DFT results

ordered W0.5Mo0.5Al (Pm), on the lattice of WMoNi2; AM05; calculated band gap Eg: 0.0 eV
chalcopyrite copper aluminium disulphide, -3% biaxial strain in the (110) plane; HSE06; calculated band gap Eg: 2.9 eV [experiment: unstrained CuAlS2 (I-42d): band gap 3.5 eV (optical absorption and thermoreflectance)]
CdGaY (P63mc), at 4 GPa; LDA (VWN); calculated band gap Eg: 0.0 eV
Al3BAs4 (Pmm2), on the lattice of Al3BP4; M05; calculated band gap Eg: 2.1 eV
Al6As5P (P-4m2), at 3 GPa; evGW0@r2SCAN; calculated band gap Eg: 2.0 eV
Cd2S3Zn (Cmc21); r2SCAN; calculated band gap Eg: 1.8 eV
Cl4K2O2Os (I4/mmm); RS-DDH; calculated band gap Eg: 5.2 eV
Ca2MgPd2 (Immm), +1.6% biaxial strain in the (001) plane; r2SCAN+D3(BJ)-ATM; calculated band gap Eg: 0.0 eV
GaAsSiSe (P3m1); HLE16; calculated band gap Eg: 1.5 eV
ScIn2N3 (P3m1), +2% biaxial strain in the (0001) plane; HSE06; calculated band gap Eg: 1.5 eV
Ba6AlGaO10 (I-42m); vdW-DF3-opt2; calculated band gap Eg: 0.0 eV
AlO3Pb (P-31m), -1% uniaxial strain along [11-20]; HSE06; calculated band gap Eg: 1.5 eV
Be2Cd3SeTe4 (I-4m2); CAM-B3LYP; calculated band gap Eg: 4.3 eV
NiSn (P63/mmc), +1.5% uniaxial strain along [0001]; r2SCAN+SOC; calculated band gap Eg: 0.0 eV
gamma-GeSe4Sr2, -0.75% biaxial strain in the (001) plane; r2SCANh; calculated band gap Eg: 2.7 eV [experiment: unstrained GeSe4Sr2 (Ama2): band gap 2.0 eV (optical)]
Sc2CuAgSn2S6 (Cm), +2% uniaxial strain along [100], other dimensions held; CAM-B3LYP; calculated band gap Eg: 4.1 eV
GeSbScSe4 (R3m); HSE06; calculated band gap Eg: 0.5 eV
B20 manganese silicide (P213); optB86b-vdW; calculated band gap Eg: 0.0 eV [experiment: band gap 0 eV (a metal, no gap)]
CdClI (P3m1); r2SCAN+rVV10; calculated band gap Eg: 2.5 eV
MgZrZn (P4/nmm), +1.2% biaxial strain in the (001) plane; HSE06; calculated band gap Eg: 0.0 eV
NiPtCl6 (R-3); HSE06; calculated band gap Eg: 2.4 eV
Zr2CO (P4/mmm); r2SCAN; calculated band gap Eg: 0.0 eV
indium orthotantalate (P21/c); HSE06; calculated band gap Eg: 5.2 eV
CoMo6Ru (Pm-3), on the lattice of V6RuCo; optB86b-vdW; calculated band gap Eg: 0.0 eV